{"compound": "Sr4ZnCdO6", "space_group": "C2/m", "system": "at 2 GPa", "method": "PET-MAD-S 1.6 (machine-learned potential)", "average volume per atom [Å3/atom]": 15.2}
{"compound": "hexagonal PuF3 (plutonium fluoride)", "space_group": "P63/m, No. 176", "method": "PBEsol", "crystallographic density Dx [g/cm³]": 8.329, "avg. NN distance rNN [Å]": 2.358, "a-axis length [Å]": 6.066, "c [Å]": 3.768, "⟨d⟩ from the F site to its 3 NNs [Å]": 2.406, "measured": "PuF3 (LaF3 type, P-3c1): density 9.33 g/cm³"}
{"compound": "orthorhombic ZnV2O6 (zinc vanadium oxide)", "space_group": "Amm2, No. 38", "method": "OFR2", "average volume per atom [Å3/atom]": 14.8, "measured": "ZnV2O6 (C2): volume 11.07 Å³/atom (diffraction)"}
{"compound": "orthorhombic ZrTaN2 (zirconium tantalum nitride)", "space_group": "Pmma, No. 51", "method": "PET-OMAD-S (machine-learned potential)", "lowest ω_opt(Γ) (< 0 if imaginary) [cm⁻¹]": 112.1}
{"compound": "tetragonal Sc-Cu-Ga compound Sc2Cu9Ga", "space_group": "P4/mmm, No. 123", "method": "LDA", "electronic DOS in a window of about ±0.4 eV centered on the Fermi energy [states/eV per atom]": 0.549}
{"compound": "hexagonal W2TiTe6 (tungsten titanium telluride)", "space_group": "P-6m2, No. 187", "method": "rVV10", "electronic DOS in a window of about ±0.2 eV centered on the Fermi energy [states/eV per atom]": 0.254}
{"compound": "orthorhombic Mn-Fe-Ga compound Mn2Fe3Ga3", "space_group": "Pmmm, No. 47", "method": "r²SCAN", "electronic DOS in a window of about ±0.2 eV centered on the Fermi energy [states/eV per atom]": 0.557, "spin polarisation near the Fermi level [%]": -20.46, "largest local spin magnetic moment μ_spin [μ_B]": 3.200}
{"compound": "trigonal BaSn2Te3 (barium tin telluride)", "space_group": "P-3m1, No. 164", "system": "33% unlike-species pairs, P-3m1 ordering", "method": "HSE06", "a-axis length [Å]": 4.649, "c [Å]": 11.52, "crystallographic density Dx [g/cm³]": 5.833, "avg. NN distance rNN [Å]": 3.265}